First-principles data

Compound & Symmetry & System & Theory & Remark & Result & expt. \\
\hline
ordered Cd$_{0.25}$Zn$_{0.75}$S & Cm, no. 8 & neutral vacant S site (site 1 of 4), 32-atom cell & DD-PBE0 & - & theoretical largest E$_g$ near the Fermi energy 2.396 eV; theoretical HOMO-LUMO gap 2.396 eV & Cd0.25Zn0.75S (alloy, P63mc): band gap 3.2 eV (film, optical absorption) \\
Hf2Zr2S5Te3 & Pm & sheet, 2 layers & rVV10 & - & cleavage energy E$_{cl}$ 0.38 J/m^2 & - \\
ordered Tl$_2$S$_{0.5}$Te$_{0.5}$ & P$\bar{1}$, no. 2 & - & hybrid DFT (HSE06) & - & volume per atom 35.8 Å³/atom & - \\
C$_2$SiV & P3m1, no. 156 & neutral vacant C site (site 4 of 6), 48-atom cell, from the pure elements & DFT (r2SCAN) & - & E$_f$ 2.60 eV & - \\
L21 MgNi$_2$Sb & - & (110) surface, 6.5 Å film & DFT (r2SCAN) & - & electronic DOS in a window of about ±0.2 eV centered on the Fermi energy 0.712 states/eV per atom & - \\
ordered Ba$_{0.5}$Ca$_{0.5}$Au$_5$ & Pmmm, no. 47 & - & DFT (r2SCAN) & - & a-axis length 4.620 Å; unit cell dimension b 5.671 Å; lattice constant c 9.817 Å & - \\
Ca$_3$Pd$_2$Sn$_3$ & P$\bar{1}$, no. 2 & - & vdW-DF3-opt2 & - & electronic DOS in a window of about ±0.4 eV centered on the Fermi energy 0.414 states/eV per atom & - \\
BaCuScSeTe$_2$ & Cmc2$_1$, no. 36 & - & hybrid DFT (HSE06) & doubtful: it includes the strain energy of another functional's geometry & alloy formation enthalpy from the Cmcm parent compounds BaScCuTe$_3$ and BaScCuSe$_3$ 19.20 meV atom⁻¹ & - \\
MgZnSe2 & Pm & - & PET-OMat-S+D3(BJ) (machine-learned potential) & - & heat of formation -0.93 eV/atom & - \\
AlGa$_2$Mg$_3$ & - & (010)-oriented slab, about 7 Å thick ({001} on the underlying tetragonal axes), with In for the outermost Mg & DFT-LDA & doubtful & electronic DOS in a window of about ±0.2 eV centered on the Fermi energy 0.430 states/eV per atom & - \\
AgCr$_4$Se$_3$Te$_5$Zn & Cm, no. 8 & - & PET-OMat-S (machine-learned potential) & - & volume per atom 24.8 Å³/atom & - \\
Al$_4$CoCuNi$_2$ & P4mm, no. 99 & neutral vacant Ni site (site 2 of 2), 32-atom cell, from the pure elements & vdW-DF2 & doubtful: it includes the strain energy of another functional's geometry & E$_f$ 0.67 eV & - \\